Q: What does r2SCAN+U give for the (010) face of scandium titanium oxide (ScTi2O5) (space group Cc)?
A: The adsorption energy of CO on a metal or metalloid ion is -0.75 eV.

Q: What does HSE06 give for sodium strontium gallium oxide (NaSrGaO3) (space group Pna21)?
A: The theoretical band gap is 4.63 eV.

Q: What does r2SCAN give for lanthanum oxide (space group P42/nmc)?
A: The bulk modulus is 116 GPa.
In experiments on La2O3 (P-3m1), the bulk modulus is 113 GPa (powder, high-pressure equation of state).

Q: What does G₀W₀@r2SCAN (with r2SCAN's spin-orbit coupling added) give for sodium lanthanum titanate (space group R32)?
A: The theoretical least direct gap by G0W0 with spin-orbit coupling is 3.88 eV and the theoretical excess of the least direct gap over the band gap by G0W0 with spin-orbit coupling is 0.08 eV.

Q: What does PBEsol give for YScSiS (space group Cmcm)?
A: The density is 4.24 g/cm³, the energy above competing phases is -21 meV/atom and the states at Fermi level is 0.52 per eV per atom.

Task: estimate the r2SCAN result for Sr19O18(O2)2 (space group P4/mmm) (remark: the magnetic order is undecided).
Answer: largest atomic moment 0.29 μB, magnetisation 0.03 T and lead of parallel spins over the best other order 0.0 meV per magnetic atom

Task: estimate the r2SCAN with spin-orbit coupling result for Ag15BiAl16Te8S24 (space group P1).
Answer: spin splitting at the conduction edge in r2SCAN 6 meV, linear coefficient of the conduction edge's spin splitting in r2SCAN 0.30 eV Å, share of Rashba's pattern in the conduction edge's spins in r2SCAN 88 %, share of the conduction edge's spins on one axis in r2SCAN 82 %, overall share of the conduction edge's spins on one axis in r2SCAN 82 % and valley splitting of the valence edge in r2SCAN 0.000 meV

Q: What does r2SCAN+rVV10 give for AgCd2AlTe4 (space group I-42m)?
A: The density is 5.58 g/cm³, the energy above competing phases is 1 meV/atom and the cohesive energy is 2.91 eV/atom.